First-principles data

Task: estimate the PET-OMAD-S (machine-learned potential) result for MoNbN2 [R-3m] (remark: doubtful: it relaxed to a cell whose proportions differ from the given one's by over 8%).
Answer: lowest zone-centre optic mode frequency (negative when imaginary) -244.6 cm⁻¹

Q: What does MS2 give for LaAu [Cmcm] (+1% biaxial strain in the (001) plane, other dimensions held)?
A: The calculated bandgap is 0.00 eV.

Q: What does vdW-DF-C09 give for O4 Ti1 W1 [Cmmm, #65]?
A: The V/N is 10.8 Å3/atom.

Task: estimate the SCAN result for rock-salt HfN [Fm-3m].
Answer: V/N 11.4 Å3/atom
Experiment gives HfN (Fm-3m) a volume of 11.53 Å³/atom (diffraction).

Task: estimate the PBEsol result for O6 Te1 Zn3 [R3, #146] (-2.4% biaxial strain in the (0001) plane).
Answer: out-of-plane strain normal to (0001) 2.278 %

Task: estimate the CHGNet 0.3.0 (machine-learned potential) result for cubic BaTiO3 (+3% biaxial strain in the (110) plane).
Answer: V/N 13.7 Å3/atom
As measured, unstrained BaTiO3 (Pm-3m) has a volume of 12.87 Å³/atom (diffraction).

Task: estimate the PET-OMAD-S (machine-learned potential) result for Mg1 O2 Zn1 [Pmmn, #59] (+2.4% uniaxial strain along [001]).
Answer: strain energy per atom 4.112 meV atom⁻¹ and uniaxial stress σ (positive in tension) 5.591 GPa

Task: estimate the MACE-MPA-0 (machine-learned potential) result for sphalerite ZnTe (-3% uniaxial strain along [110]).
Answer: strain energy per atom 4.960 meV atom⁻¹ and uniaxial stress σ (positive in tension) -1.783 GPa